Calculated properties

* rock-salt niobium carbide, (001) surface plane, 4.4 Å thin film: LDA vacuum work function 3.73 eV [experiment: NbC (Fm-3m): work function 4.02 eV (298 K)]
* C40 vanadium disilicide, (0001) surface plane, 12.6 Å thin film: LDA (remark: doubtful) vacuum work function 4.38 eV [experiment: VSi2 (P6222): work function 3.2 eV (298 K)]
* HfTiN2 (space group P4/nmm), (100) surface, 7.8 Å film: GGA-PBEsol vacuum work function 3.12 eV
* Y2BNBr2, ultrathin sheet: PW91 (remark: doubtful) vacuum work function 4.75 eV
* tantalum diselenide (space group P63/mmc), ultrathin sheet, 1 ML: LDA vacuum work function 5.63 eV [experiment: TaSe2 (P63/mmc): work function 5.5 eV (film, 4 layers, in-situ ultraviolet photoemission)]
* MnP-type iridium monosilicide (space group Pnma), (100) surface plane, 13.9 Å thin film: GGA-PBE vacuum work function 4.95 eV [experiment: IrSi (Pnma): work function 5.08 eV (photoemission in UHV)]
* Zr4CN (space group Cmmm), (010) surface, 15.3 Å film: GGA-PBEsol vacuum work function 3.22 eV
* Al6CuPt2 (space group P-3m1), (10-10) surface plane, 14.3 Å thin film: GGA-PBE vacuum work function 4.29 eV
* MoCrC2 (space group P-3m1), (10-10) surface, 4.9 Å film: GGA-PBEsol (remark: doubtful) vacuum work function 4.64 eV
* RuWN (space group P4/nmm), (100) surface plane, 5.7 Å thin film: r²SCAN (remark: doubtful: the cells may differ in a second way, such as a distortion that only some of them made, so their differences needn't come from the stated change) vacuum work function 5.01 eV
* PtPdMg2 (space group C2/m), (010) surface, 7.5 Å film: r²SCAN vacuum work function 3.71 eV
* ordered NiGe0.5Si0.5 (space group Pmc21), (010) surface plane, 17.2 Å thin film: revPBE vacuum work function 3.92 eV
* MoSTe (space group R3m), ultrathin sheet, 5L: r²SCAN (remark: doubtful) vacuum work function 3.37 eV
* hcp cesium, (0001) surface plane, 8.8 Å thin film: r²SCAN+D3(BJ) vacuum work function 2.04 eV [experiment: Cs (Im-3m): work function 1.9 eV (approximate value)]
* Cu2CoTi (space group Pmmm), (110) surface plane, 8.7 Å thin film: revPBE (remark: doubtful) vacuum work function 4.24 eV
* rhombohedral zinc indium sulfide, ultrathin sheet, 2L: PBE+D3(BJ) (remark: doubtful) vacuum work function 6.86 eV